Calculated properties

At the DFT (r2SCAN) level, a neutral vacant Al site (6-fold site) in indium gallium aluminum oxide (InGaAl2O6) [Cm] (30-atom simulation cell) shows a calculated largest gap near E_F of 2.458 eV and a calculated electronic gap between occupied and empty levels of 0.315 eV.
According to WC, an atomically thin sheet of intermetallic Cu3Bi2 [P-3m1] (layer count 3) (remark: doubtful) has a N(E) within ~0.2 eV of E_F of 0.412 states/eV per atom.
At the DFT-PBEsol level, a neutral vacant Te site in a sheet of SnPtTeSSe2 (36-atom simulation cell) shows a thickness between the outermost atoms of 3.123 Å, a mean radial displacement of the defect's first coordination shell (positive outward) of 0.102 Å and a displacement d_max of the most displaced host atom of 0.267 Å.
At the PET-MAD-S 1.6 (machine-learned potential) level, tungsten molybdenum boride (WMoB4) [R3m] shows a modulus of rigidity (Hill average) of 189.5 GPa, a polycrystalline Young's modulus (Hill) of 455.6 GPa, a stiffness matrix element C11 of 486.5 GPa, a stiffness matrix element C12 of 117.7 GPa, a stiffness matrix element C13 of 140.4 GPa and a stiffness matrix element C33 of 527.9 GPa.
At the PBE+D3(BJ) level, Sn4SeS7 [P3m1] shows a directional harmonic mean hole mass ⟨1/m_h*⟩⁻¹ of 0.805 mₑ.
According to revPBE, Y2GeSiO7 [Cm] has a calculated largest gap near E_F of 4.492 eV and a calculated electronic gap between occupied and empty levels of 4.492 eV.
At the DFT-PBEsol level, MoPt2-type VNi2 shows an enthalpy of formation of -0.26 eV/atom.
According to DFT-PBE, Sr2TiMnO6 [P4/mmm] has a magnetization M of 0.30 μB/atom.
At the DFT (LDA) level, A15 Nb3Ga shows a N(E) within ~0.4 eV of E_F of 1.248 states/eV per atom.
According to PET-MAD-S 1.6 (machine-learned potential), AgCoO2 [R-3m] has a V/N of 10.8 Å3/atom.
According to vdW-DF-cx, calcium zinc fluoride (CaZnF4) [Cmmm] has a V/N of 13.9 Å3/atom. When CaZnF4 (I41/a) is measured, the volume is 13.00 Å³/atom (diffraction).
At the DFT-PBEsol level, the (001) face of europium(II) sulfide [Fm-3m] (11.4 Å thick film) shows a γ_surf of 0.59 J/m^2.